First-principles data

ordered In₀.₅Ga₀.₅N in R3m, No. 160 by PBEsol (remark: without LO-TO splitting) → maximum zone-center phonon frequency (no LO-TO splitting) 647 1/cm
Hg₂ZnS₂Se in P3m1, No. 156, -1% uniaxial strain along [1-100] by Stillinger-Weber (force field) (remark: without LO-TO splitting) → maximum zone-center phonon frequency (no LO-TO splitting) 423 1/cm
BaAlSiH in P3m1, No. 156, -2.4% biaxial strain in the (0001) plane by LDA (remark: without LO-TO splitting) → maximum zone-center phonon frequency (no LO-TO splitting) 1256 1/cm
CuLi2Sb in Fm-3m by PBE+D4 (remark: without LO-TO splitting) → maximum zone-center phonon frequency (no LO-TO splitting) 361 1/cm
Sr2SbCl in P3m1 by PBEsol (remark: without LO-TO splitting) → maximum zone-center phonon frequency (no LO-TO splitting) 178 1/cm
Heusler TiFe₂Sn in Fm-3m, No. 225, -2.4% biaxial strain in the (001) plane, other dimensions held by PBEsol (remark: without LO-TO splitting) → maximum zone-center phonon frequency (no LO-TO splitting) 301 1/cm
zirconium ditelluride, isolated sheet, -0.5% uniaxial strain along a shortest lattice vector by PBEsol (remark: without LO-TO splitting) → maximum zone-center phonon frequency (no LO-TO splitting) 216 1/cm
ZrMoN₂ in P-3m1, No. 164 by PBEsol (remark: without LO-TO splitting) → maximum zone-center phonon frequency (no LO-TO splitting) 572 1/cm
Al₆N₃PAs₂ in Cm, No. 8 by PET-OMAD-S (machine-learned potential) (remark: without LO-TO splitting) → maximum zone-center phonon frequency (no LO-TO splitting) 660 1/cm
indium monosulfide in R3m, No. 160 by PBE+D3(BJ) (remark: without LO-TO splitting) → maximum zone-center phonon frequency (no LO-TO splitting) 289 1/cm [measured: InS (Pnnm): highest zone-centre phonon 317.6 cm⁻¹ (single crystal, 300 K, Raman scattering)]
Hf₂As₂S in P-3m1, No. 164 by PET-OMAD-S+D3(BJ) (machine-learned potential) (remark: doubtful: it relaxed to a cell whose proportions differ from the given one's by over 8%; without LO-TO splitting) → maximum zone-center phonon frequency (no LO-TO splitting) 327 1/cm
ordered Hf₀.₅Zr₀.₅Se₂ in C2/m, No. 12, +2.25% shear strain between [010] and [001] by PET-OMat-S+D3(BJ) (machine-learned potential) (remark: without LO-TO splitting) → maximum zone-center phonon frequency (no LO-TO splitting) 245 1/cm
Pt₂Si₃ in P6₃/mmc, No. 194, +2.4% biaxial strain in the (0001) plane, other dimensions held by PET-MAD-S 1.6 (machine-learned potential) (remark: without LO-TO splitting) → maximum zone-center phonon frequency (no LO-TO splitting) 320 1/cm
Cr2MnSb3 in P-3m1 by SevenNet-0 (machine-learned potential) (remark: without LO-TO splitting) → maximum zone-center phonon frequency (no LO-TO splitting) 251 1/cm
B2Al2P3As in Amm2 by PBEsol (remark: without LO-TO splitting) → maximum zone-center phonon frequency (no LO-TO splitting) 651 1/cm
Zr3Ag3Hg2 in Pmm2 by PET-MAD-S 1.6 (machine-learned potential) (remark: without LO-TO splitting) → maximum zone-center phonon frequency (no LO-TO splitting) 191 1/cm
FePtNi₆ in P4/mmm, No. 123 by SevenNet-l3i5 (machine-learned potential) (remark: without LO-TO splitting) → maximum zone-center phonon frequency (no LO-TO splitting) 277 1/cm
strontium nitride iodide in R-3m, No. 166 by PBEsol (remark: without LO-TO splitting) → maximum zone-center phonon frequency (no LO-TO splitting) 351 1/cm
Sc₅Al₂N₇ in C2/m, No. 12 by PET-OMat-S (machine-learned potential) (remark: without LO-TO splitting) → maximum zone-center phonon frequency (no LO-TO splitting) 685 1/cm
In₃Ga₃NSb₅ in Cm, No. 8 by PET-OMAD-S (machine-learned potential) (remark: without LO-TO splitting) → maximum zone-center phonon frequency (no LO-TO splitting) 538 1/cm
beta-RuNb by PBEsol (remark: without LO-TO splitting) → maximum zone-center phonon frequency (no LO-TO splitting) 133 1/cm
In₃Ga₃N₂As₄ in Pm, No. 6 by MACE-MPA-0 (machine-learned potential) (remark: without LO-TO splitting) → maximum zone-center phonon frequency (no LO-TO splitting) 468 1/cm
Sr2ScTaO6 in C2/m by SevenNet-0+D3(BJ) (machine-learned potential) (remark: without LO-TO splitting) → maximum zone-center phonon frequency (no LO-TO splitting) 810 1/cm
MoFeCdAl₉ in P-6m2, No. 187 by PET-OMat-S (machine-learned potential) (remark: without LO-TO splitting) → maximum zone-center phonon frequency (no LO-TO splitting) 391 1/cm